DFT results

At the PBEsol level, rock-salt lanthanum monoarsenide shows a mean atomic volume of 28.5 Å³/atom. As measured, it has a volume of 28.72 Å³/atom (diffraction).
At the PET-OMat-S (machine-learned potential) level, Cu₂AgSn (Fm3̄m, cubic) shows an isotropic shear modulus μ (Hill approximation) of 17.39 GPa, a Young's modulus (Voigt–Reuss–Hill average) of 49.23 GPa, an elastic tensor component C11 of 100.6 GPa, an elastic tensor component C12 of 95.98 GPa, an elastic tensor component C44 of 47.41 GPa and a Poisson's ratio (Hill) of 0.416.
According to r2SCAN, SbAlPAs (P3m1, trigonal) has a ρ of 3.835 g/cm³, an average nearest-neighbor distance of 2.504 Å, an a of 3.919 Å, a c of 24.87 Å and a mean bond length between the Sb site and its 4 nearest neighbours of 2.893 Å.
At the LDA level, PdNi (R-3m) (+1% biaxial strain in the (0001) plane) shows an electronic density of states near the Fermi level (within about 0.2 eV) of 1.626 states/eV per atom, a mean carrier speed at the Fermi energy of 2.885 10⁵ m/s, a spin polarisation near the Fermi level of -71.12 %, a maximum local spin moment of 0.757 Bohr magnetons, an E(ε) − E(0) of 2.883 meV/atom and a mean in-plane stress (negative in compression) of 3.848 GPa.